DFT results

Formula  Symmetry  System  Method  Remark  Result  expt.
rhombohedral Ag2WBr6  R-3, no. 148  -  DFT (LDA)  -  reflectivity at 589 nm 11.38 %; 589 nm refractive index 1.889; extinction coefficient at 589 nm 0.424; 193 nm refractive index 2.336; extinction coefficient at 193 nm 1.488  -
tetragonal W6PtNi  P4/mmm, no. 123  -  DFT (r2SCAN)  -  a-axis length 3.942 angstrom; unit-cell edge length c 7.800 angstrom; crystallographic density D_x 18.59 g/cm3; mean nearest-neighbour distance 2.746 angstrom  -
orthorhombic Ce2N2Cl5  Cmmm, no. 65  -  optB88-vdW  doubtful: the cell isn't fully relaxed  mean atomic volume 27.4 Å^3/atom  -
rhombohedral Mg3ZnV2O8  R-3m, no. 166  -1.2% strain applied along the [0001] axis  DFT-PBEsol  -  mean atomic volume 10.3 Å^3/atom  -
tetragonal Ti4CoCu8Al3  P4/mmm, no. 123  at 8 gigapascals  hybrid DFT (HSE06)  doubtful: the cell isn't fully relaxed  N(E) within ~0.4 eV of E_F 0.391 states/eV per atom; spin polarisation in the vicinity of the Fermi level 6.90 %; largest local magnetic moment (spin contribution) 2.278 μB  -
tetragonal cadmium diarsenide (CdAs2)  I4122, no. 98  +2% (110) biaxial strain  sX-LDA  -  threshold energy for strong absorption (10 per micrometer) 1.751 eV; reflectivity at 589 nm 43.94 %; 589 nm refractive index 4.664; extinction coefficient at 589 nm 1.093; 193 nm refractive index 1.220; extinction coefficient at 193 nm 2.186  -
orthorhombic TaOsP  Pnma, no. 62  -  MS-PBEl  -  computed band gap 0.00 eV  -
monoclinic Ba4PtSeI2  P2/m, no. 10  -  hybrid DFT (HSE06)  doubtful: it includes the strain energy of another functional's geometry  ΔE_f -1.62 eV atom⁻¹  -
cubic tungsten trisulfide (WS3)  Pm-3m, no. 221  +1% strain applied along the [111] axis  hybrid DFT (HSE06)  -  computed band gap 0.00 eV  -
cubic Co2FeSi  Fm-3m, no. 225  +3.6% [001]/[110] shear strain  DFT-PBEsol  doubtful: the average over energy may be far from the value at the Fermi level itself, and can even change the other way  N(E) within ~0.2 eV of E_F 1.241 states/eV per atom  -
MnGa4  Im-3m  +2% biaxial strain in the (110) plane, other dimensions held  DFT (LDA)  not the ground state  strain energy E_s 10.73 meV per atom; average in-plane stress (tensile positive) 5.068 GPa  -
wolframite indium tantalate  P2/c, no. 13  -1% (001) biaxial strain  DFT-PBEsol  -  mean atomic volume 12.0 Å^3/atom  unstrained InTaO4 (P2/c): volume 11.98 Å³/atom (diffraction)
trigonal Ta3Cr2Mo4  P-3m1, no. 164  +2.25% strain applied along the [1-100] axis  SevenNet-l3i5 (machine-learned potential)  -  strain energy E_s 2.483 meV per atom; axial stress under uniaxial loading (tensile positive) 2.298 GPa  -
tetragonal Fe2WCSn  P4/mmm, no. 123  under biaxial strain of +2% in the (001) plane, other dimensions fixed  PBEsol+DMFT  -  computed band gap 0.00 eV  -
cubic Mn2CoPb  F-43m, no. 216  -  r2SCAN-L  -  mean atomic volume 15.8 Å^3/atom  -
HfCuCd  P-62m  -  DFT (r2SCAN)  -  N(E) within ~0.2 eV of E_F 0.615 states/eV per atom  -
wurtzite magnesium telluride  P63mc, no. 186  -  hybrid DFT (HSE06)  -  a-axis length 4.573 angstrom; unit-cell edge length c 7.441 angstrom; crystallographic density D_x 3.744 g/cm3; mean nearest-neighbour distance 2.795 angstrom; minimum first-shell distance around Mg 2.795 angstrom; longest Mg–neighbour distance in the first coordination sphere 2.801 angstrom  a = 4.53, c = 7.35 Å (wurtzite), density 3.85 g/cm³ (wurtzite)
orthorhombic V6Cu3Ag  Amm2, no. 38  -1% (100) biaxial strain  DFT-PBEsol  -  mean atomic volume 12.8 Å^3/atom  -
hexagonal YCo2Mg3  P6/mmm, no. 191  -  HSE03  -  C44 44.84 GPa; largest local magnetic moment (spin contribution) 1.907 μB  -
orthorhombic nickel trialuminide (NiAl3)  Pmmm, no. 47  -0.8% (010) biaxial strain  hybrid DFT (HSE06)  -  computed band gap 0.00 eV  unstrained NiAl3 (Pnma): band gap 0 eV (metallic, no gap)
La2TiZnAs2O2  P-4m2  +1.5% uniaxial strain along [100], other dimensions held  DFT-PBEsol  -  computed band gap 0.00 eV  -
monoclinic Ba2InSbP  P21/m, no. 11  -  PET-OMat-S (machine-learned potential)  -  ΔE_f -0.81 eV atom⁻¹  -
monoclinic Nb3VSe10  Pm, no. 6  under biaxial strain of +2% in the (001) plane, other dimensions fixed  r2SCAN+D3(BJ)  doubtful: the gap is so narrow that the bands may be crossed or inverted  computed band gap 0.11 eV  -
Zr3In2Ga  P4/mmm  -0.75% uniaxial strain along [100]  GAM  -  computed band gap 0.00 eV  -
Pb2Zn5S7  R3m  -  DFT (r2SCAN)  -  hole effective mass (harmonic mean over directions) 0.556 m_0  -
trigonal Cs2LiCrBr6  P-3m1, no. 164  spin spiral with a rotation angle of 120°  LDA+U  -  magnetic moment per atom 0.00 μB per atom  -
triclinic Sr3PbCu2O6  P1, no. 1  Cm ordering  DFT-PBEsol  -  computed band gap 0.00 eV  -
cubic CeIr3B  Pm-3m, no. 221  -2.4% (001) biaxial strain  DFT-PBEsol  doubtful  N(E) within ~0.2 eV of E_F 1.610 states/eV per atom  -
alpha-copper indium diselenide  -  +5.4% [001]/[100] shear strain  hybrid DFT (HSE06)  -  computed min. direct gap 0.653 eV  unstrained CuInSe2 (I-42d): band gap 1.04 eV (298 K)
CTe2  P42/mnm  -  r2SCAN+D3(BJ)  -  crystallographic density D_x 4.069 g/cm3; mean nearest-neighbour distance 1.900 angstrom; a-axis length 5.980 angstrom; unit-cell edge length c 6.099 angstrom; first-shell ⟨d⟩ at the Te site 1.900 angstrom  -
stannite-type silver zinc tin sulfide  -  at 6 gigapascals  vdW-DF2  -  mean atomic volume 23.1 Å^3/atom  -
L12 AgCu3  -  using the PdCu3 cell parameters  HSE12s  -  computed band gap 0.00 eV  -